{"formula": "rhombohedral BiSbSeTe2", "sg": "R3m, no. 160", "case": "-1.2% axial strain in the [0001] direction", "xc": "PBE+D3(BJ)", "atomic volume [Å^3/atom]": 30}
{"formula": "trigonal CaGaGeH", "sg": "P3m1, no. 156", "case": "-1% (0001) biaxial strain", "xc": "r2SCAN", "atomic volume [Å^3/atom]": 17, "experiment": "unstrained CaGaGeH (P3m1): volume = 17.90 Å³/atom (diffraction)"}
{"formula": "cubic RbLiTa2O6", "sg": "Fm-3m, no. 225", "case": "at 10 GPa", "xc": "PET-OMat-S (machine-learned potential)", "atomic volume [Å^3/atom]": 12}
{"formula": "AlB2-type niobium diboride", "xc": "LDA", "atomic volume [Å^3/atom]": 9}
{"formula": "ZrTi2TaSi8", "sg": "Pmm2", "xc": "MACE-MPA-0 (machine-learned potential)", "atomic volume [Å^3/atom]": 15}
{"formula": "tetragonal YSc2GaN4", "sg": "I4/mmm, no. 139", "case": "-1% (100) biaxial strain", "xc": "SevenNet-l3i5 (machine-learned potential)", "atomic volume [Å^3/atom]": 12}
{"formula": "Sb2S3", "sg": "R-3m", "xc": "PET-OMAD-S+D3(BJ) (machine-learned potential)", "atomic volume [Å^3/atom]": 22, "experiment": "Sb2S3 (Pnma): volume = 24.22 Å³/atom (128 K, diffraction)"}
{"formula": "monoclinic InAlO3", "sg": "C2/m, no. 12", "case": "at 4 GPa", "xc": "PBE", "atomic volume [Å^3/atom]": 12}